Compound & Symmetry & Case & Method & Remark & Result & experimental value \\
\hline
Mg2ZnCd3Se3Te3 & Cm & - & LDA & doubtful: it includes the strain energy of another functional's geometry & energy of formation -0.61 eV/atom & - \\
FrAg4Br5 & Immm & - & HSE06 & - & volume 31.0 Å³/atom & - \\
ordered Sc$_{0.5}$Al$_{0.5}$N & R-3m & - & r2SCAN-L & - & volume 9.8 Å³/atom & - \\
cubic CdO2 & Pa-3 & - & r2SCAN+D3(BJ) & without LO-TO splitting & top optical phonon 879 cm-1 & - \\
Al1 Ba2 Nb1 O6 & Fm-3m & - & r2SCAN+D3(BJ)-ATM & doubtful & hole mass (harmonic mean over directions) 1.233 m_e & - \\
H4 Rb4 S1 Se2 Te1 & Cm & - & PBEsol & - & transverse speed of sound in a polycrystal 1.183 km/s; elastic Debye temperature 128.9 K & - \\
Al5 Ge3 & P1 & keeping the Si$_5$Ge$_3$ lattice & MACE-MPA-0 (machine-learned potential) & without LO-TO splitting & top optical phonon 225 cm-1 & - \\
Al4 P4 S1 Zn1 & R3m & - & vdW-DF-C09 & doubtful: it includes the strain energy of another functional's geometry & energy of formation -0.66 eV/atom & - \\
Co1 O6 Pb1 Ru1 & P312 & pressurized to 4 GPa & HSE06 & - & net moment 0.33 μB/atom & - \\
V4CN3 & Cmm2 & - & PET-OMat-S (machine-learned potential) & - & bulk modulus 329 GPa & - \\
VNi5 & C2/m & - & MEAM (force field) & - & volume 11.7 Å³/atom & - \\
Hg1 Se4 Te1 Zn4 & Imm2 & - & PET-MAD-S 1.6 (machine-learned potential) & - & lowest optical phonon at the zone centre (negative if imaginary) 22.89 cm⁻¹; mean lattice thermal conductivity at 300 K 2.575 W/(m K); mean lattice thermal conductivity at 300 K with a single isotope of each element 2.649 W/(m K) & - \\
MoW2N6 & C222 & at 1 GPa & r2SCAN+D3(BJ) & without LO-TO splitting & top optical phonon 1208 cm-1 & - \\
Ge2 Pt1 & Pnnm & - & PET-OMat-S (machine-learned potential) & - & volume 18.2 Å³/atom & volume = 17.39 Å³/atom (diffraction) \\
Ta2 V2 W3 & R-3m & - & HSE06 & - & volume 15.6 Å³/atom & - \\
bismite (Bi$_2$O$_3$) & - & - & SCAN+rVV10 & - & calculated band gap 2.55 eV & band gap = 2.8 eV (approximate) \\
Al3 As2 In1 Sb2 & Cm & (010) biaxial strain, ε = -1.6% & r²SCAN & - & energy relative to the unstrained cell 5.516 meV/atom; mean in-plane stress, positive in tension -2.042 GPa & - \\
Ag1 Ba1 Cu1 Zn1 & R3m & - & AM05 & - & density of states within about 0.2 eV of the Fermi level 0.520 states/eV per atom & - \\
Au1 Hf1 Nb2 & P4/mmm & - & LDA & doubtful & mean Fermi velocity 3.095 10⁵ m/s & - \\
Cd1 Ir2 Sn2 & P-3m1 & (0001) biaxial strain, ε = +1% & PBEsol & - & volume 19.3 Å³/atom & - \\
Hg1 Se6 Zn5 & P3m1 & - & PBEsol & - & lowest optical phonon at the zone centre (negative if imaginary) 20.43 cm⁻¹; mean lattice thermal conductivity at 300 K 2.339 W/(m K); lattice thermal conductivity across the c axis at 300 K 3.129 W/(m K); mean lattice thermal conductivity at 300 K with a single isotope of each element 2.418 W/(m K) & - \\
Ir2 Mo1 Zn1 & P4/mmm & - & r²SCAN & - & volume 14.2 Å³/atom & - \\
CaCu & Pm-3m & - & HSE12s & - & calculated band gap 0.00 eV & - \\
Fr1 I2 K1 & R-3m & - & BEEF-vdW & - & hole mass (harmonic mean over directions) 1.410 m_e; shear modulus (Hill average) 4.80 GPa; Young's modulus (Hill average) 12.31 GPa; elastic constant C11 14.97 GPa; elastic constant C12 5.14 GPa & - \\
Hf2 S2 Se4 V1 & C2 & - & r²SCAN & - & density of states within about 0.2 eV of the Fermi level 0.318 states/eV per atom; spin polarisation near the Fermi level 75.87 %; largest spin moment on one atom 1.415 μB & - \\
Co2 Cu1 Mn1 N1 & P4/mmm & - & MACE-MPA-0 (machine-learned potential) & - & energy of formation -0.10 eV/atom & - \\
Ag2 Cd1 S4 Si1 & I-42m & - & PET-OMat-S (machine-learned potential) & - & volume 22.8 Å³/atom & - \\
Co9NiIr2 & P-62m & - & r²SCAN & - & net moment 1.49 μB/atom & - \\
chalcopyrite MgSiN$_2$ & I-42d & - & PET-MAD-S 1.6+D3(BJ) (machine-learned potential) & without LO-TO splitting & top optical phonon 890 cm-1 & MgSiN2 (wurtzite-derived orthorhombic, Pna21): highest zone-centre phonon = 1026 cm⁻¹ (powder, Raman) \\
Fr1 Ga1 Te2 & P6$_3$/mmc & - & r²SCAN & - & energy of formation -0.54 eV/atom & - \\
Li1 N1 Sr2 Te1 & P4/mmm & - & PBEsol+D3 & - & energy of formation -1.29 eV/atom & - \\
Mg1 O6 V2 & C2/m & (010) biaxial strain, ε = -2.4% & HSE06 & - & calculated smallest direct gap 4.424 eV & - \\